First-principles data

With r2SCAN, we obtain for Ca4Pt3 (R-3m) a mean atomic volume of 23.8 Å^3/atom. With r2SCAN+rVV10, we obtain for C8H16CdCl4N6 (P-1) a mean atomic volume of 10.0 Å^3/atom. With r2SCAN, we obtain for Hf3NiCu2Al3 (P-62m) a mean atomic volume of 15.8 Å^3/atom. With r2SCAN+U, we obtain for GdFeO4 (I41/amd) a mean atomic volume of 13.6 Å^3/atom. Calculations on Na2SrPaS4 (I-4m2) with r2SCAN+rVV10 yield a mean atomic volume of 24.3 Å^3/atom. Calculations on LaPt3Ga6 (P21/m) with r2SCAN yield a mean atomic volume of 18.2 Å^3/atom. Calculations on SnCO3 (Pnma) with r2SCAN yield a mean atomic volume of 14.1 Å^3/atom. Experimentally, CsNa2Li4B7O14 (P-1) has a volume of 10.89 Å³/atom (296 K, diffraction). With r2SCAN, we obtain for CsNa2Li4B7O14 (P-1) a mean atomic volume of 10.9 Å^3/atom. Calculations on TaRuGa (P-62m) with r2SCAN yield a mean atomic volume of 15.4 Å^3/atom. With r2SCAN, we obtain for Sr3Pt3Ga8 (C2/m) a mean atomic volume of 19.7 Å^3/atom. With r2SCAN, we obtain for LiLa2Pt4Ge3 (P-4m2) a mean atomic volume of 19.1 Å^3/atom. With r2SCAN, we obtain for V5Pd (Cmmm) a mean atomic volume of 13.6 Å^3/atom. Calculations on Fe4RuRh15 (P4/mmm) with r2SCAN yield a mean atomic volume of 13.5 Å^3/atom. Calculations on In2AlF9 (P321) with r2SCAN yield a mean atomic volume of 15.4 Å^3/atom. With r2SCAN+rVV10, we obtain for Gd3UO4Br4 (Amm2) a mean atomic volume of 20.2 Å^3/atom. Measurements on PbClF (P4/nmm) find a volume of 20.40 Å³/atom (diffraction). With r2SCAN, we obtain for PbClF (Pnma) a mean atomic volume of 21.0 Å^3/atom.